Calculated properties

HSE06 predicts that Cs2 Hf1 S2 Se1 (space group Cmcm) has a calculated band-gap energy of 2.79 eV.

r2SCAN predicts that Ag3 Cu2 Y1 (space group P6/mmm) has a calculated band-gap energy of 0.00 eV.

HSE06 gives F1 N1 O1 Y2 (space group P-3m1) a calculated band-gap energy of 4.92 eV.

HSE06 gives C4 N4 Pd1 Zn1 (space group I-4m2) a calculated band-gap energy of 4.52 eV.

HSE06 gives CuGaO2 (space group Pna21) a calculated band-gap energy of 1.42 eV. In the lab, CuGaO2 (Pna21) shows a band gap of 1.47 eV (powder, diffuse reflectance absorption edge).

HSE06 predicts that orthorhombic LaInO3 (space group Pnma) has a calculated band-gap energy of 4.31 eV.

HSE06 gives Bi1 I4 O12 Rb1 (space group Cc) a calculated band-gap energy of 4.45 eV.

HSE06 predicts that La1 O2 Sb1 Se1 (space group I4mm) has a calculated band-gap energy of 2.00 eV.

HSE06 gives Ga2 N2 Sr1 (space group R-3m) a calculated band-gap energy of 1.79 eV.

DD-r²SCANH with spin-orbit coupling gives Pb2Ta2O7 (space group Ima2) a calculated band-gap energy of 3.81 eV.

HSE06 predicts that K2Pb2O3 (space group R32) has a calculated band-gap energy of 2.60 eV.

HSE06 predicts that Cl3 I2 Nb1 (space group P2_1) has a calculated band-gap energy of 2.37 eV.

HSE06 predicts that Cr6 In1 O24 Rb2 Tl3 (space group C2/m) has a calculated band-gap energy of 2.86 eV.

HSE06 gives PtB2S4 (space group I4/m) a calculated band-gap energy of 3.18 eV.

HSE06 predicts that Al1 P1 S4 (space group I-4) has a calculated band-gap energy of 3.22 eV.

G0W0 with spin-orbit coupling gives Cl1 H2 N1 Zn1 (space group I2_12_12_1) a calculated band-gap energy of 6.61 eV.